DFT results

When SiS₂ (Fdd2, no. 43) is calculated with HSE06+D3, the computed least direct gap is 4.34 eV, the density is 2.26 g/cm³ and the energy above competing phases is 18 meV/atom. Measurements on SiS2 (Ibam) find a density of 2020 kg/m³ (298 K).
When Ag2GeTe2S (Cmc21) is calculated with HSE06+D3, the net moment is 0.00 μB per atom.
We ran r²SCAN on PbCr₄S₈ (F4̄3m, no. 216) and found that its volume is 20.6 Å³ per atom.
We ran r²SCAN on ZnAlSbTe (R3m) and found that its density is 4.88 g/cm³, its energy above competing phases is 9 meV/atom and its cohesive energy is 2.88 eV/atom.
When Zn2HfO4 (C2/m) is calculated with phonons at Γ and the response to a field (r²SCAN), the static permittivity, as AMSET was given it is 15.4 and the polar phonon's effective energy is 64 meV.
When Ti₂V₂C₃ (C2/m, no. 12) is calculated with r²SCAN, the volume is 10.8 Å³ per atom.
When BiInO₄ (Cmmm, no. 65) is calculated with HSE06 with spin-orbit coupling where it matters, over all directions, the mean electron mass is 0.16 electron masses.
When Cu2ZnSiTe2S2 (Fmm2) is calculated with r²SCAN, the bulk modulus is 67 GPa.
When Pb₅Zr₂Ti₃O₁₅ (Pmm2, no. 25) is calculated with Meep, on r²SCAN with the gap of HSE06, the efficiency of a flat lens's zone at 633 nm is 50.9 %.
We ran r²SCAN on a (131)-oriented YHf₅N₆ surface (C2/m, no. 12) and found that its work function is 1.89 eV.
We ran r²SCAN+rVV10 on GaGeTe (R3̄m, no. 166) and found that its density is 5.40 g/cm³, its energy above competing phases is -3 meV/atom and its cohesive energy is 3.48 eV/atom. Measurements on GaGeTe (R-3m) find a density of 5.3 g/cm³ (rhombohedral, directly measured, below X-ray density).
We ran r²SCAN on CaLaNi (Cmcm) and found that its volume is 29.4 Å³ per atom.
We ran r²SCAN on a (111)-oriented CaC₂-III surface and found that its surface energy is 0.47 J/m².
We ran phonons alone in r²SCAN, at 300 K on Y5SiSe4 (I4/m) and found that its mean free path of electrons at 300 K in r2SCAN, with any correction for spin-orbit coupling is 7.3 nm and its phonon-limited resistivity at 300 K in r2SCAN, with any correction for spin-orbit coupling is 23.70 μΩ cm.
When a (110)-oriented Sr₂PtZn₃ surface (Fmmm, no. 69) is calculated with r²SCAN, the surface energy is 0.68 J/m².
When ZnInGaTe₄ (I4̄, no. 82) is calculated with r²SCAN, the electronic permittivity by r2SCAN is 9.03.
We ran r²SCAN on Mn3Co4Ga (P4/mmm) and found that its energy of formation is -0.16 eV per atom.
We ran AMSET without the carriers' screening of phonons (r²SCAN's bands fitted to HSE06's, with spin-orbit coupling) on OsSbTe (P2₁/c, no. 14) and found that its mobility of electrons at 600 K by AMSET is 8 cm²/(V s), its peak power factor with electrons at 600 K by AMSET is 23.3 μW/(cm K²), its Seebeck coefficient with 10¹⁹ electrons per cm³ at 600 K by AMSET is -529 μV/K, its peak figure of merit with electrons at 600 K for an assumed lattice is 0.86, its mobility of electrons at 600 K by AMSET along the second-best axis is 8 cm²/(V s) and its rate at which polar phonons scatter electrons in the pure crystal at 600 K is 97.1 per ps.
When Ti₃Pt₂Zn (P3̄m1, no. 164) is calculated with r²SCAN, the energy of formation is -0.78 eV per atom.
We ran r²SCANh on SrO₃ (Aea2, no. 41) and found that its computed least direct gap is 4.02 eV, its computed band gap with spin-orbit coupling is 4.02 eV, its density is 3.97 g/cm³ and its energy above competing phases is 83 meV/atom.
When a (210)-oriented Ag₅Au₄Zn₂ surface (P1̄, no. 2) is calculated with r²SCAN, the work function is 4.68 eV.
When NdFe₆Ga₆ (Immm, no. 71) is calculated with r²SCAN, the volume is 14.6 Å³ per atom.
When Hf₂ZrC₃ (P3̄m1, no. 164) is calculated with r²SCAN, the density is 10.57 g/cm³, the energy above competing phases is 3 meV/atom and the states at Fermi level is 0.12 per eV per atom.
When α-V₂O₅ is calculated with r²SCAN+U with independent particles and r²SCAN+U's gap, at long wavelengths, the long-wave birefringence by independent particles is 0.116 and the long-wave refractive index by independent particles is 2.38. When it is measured, the refractive index is 2.42.
We ran r²SCAN+rVV10 on Bi₇Ta₃O₁₈ (P1, no. 1) and found that its largest acousto-optic figure of merit for longitudinal sound is 30.23 10⁻¹⁵ s³/kg, its largest Brillouin figure n⁷p²/ρv is 386.8 10⁻⁹ m² s/kg, its change of the mean refractive index with pressure is 12.28 10⁻³ per GPa and its largest stress-optic coefficient is 11 per TPa.
We ran r²SCAN on Ba₄Ta₂O₉ (P3̄c1, no. 165) and found that its net moment is 0.00 μB per atom.
When A15 Zr₃Sn is calculated with r²SCAN, the volume is 22.4 Å³ per atom. Measurements on it find a volume of 22.31 Å³/atom (diffraction).
We ran r²SCAN+rVV10 on TeSe₂ (P3̄m1, no. 164) and found that its energy of formation is 0.00 eV per atom.
When PrRhIn₄ (Pmma, no. 51) is calculated with r²SCAN+rVV10, the shear modulus is 43 GPa and the Young's modulus is 112 GPa.
We ran r²SCAN+U on ErCrO4 (I41/amd) and found that its energy of formation is -2.82 eV per atom.
When CdGa₄As₄S (I4̄, no. 82) is calculated with r²SCAN+rVV10, the bulk modulus is 69 GPa.
When Y₂GeS (I4₁/amd, no. 141) is calculated with r²SCAN, Reuss's bound at 300 K, the Reuss bulk modulus at 300 K by r2SCAN is 75.5 GPa.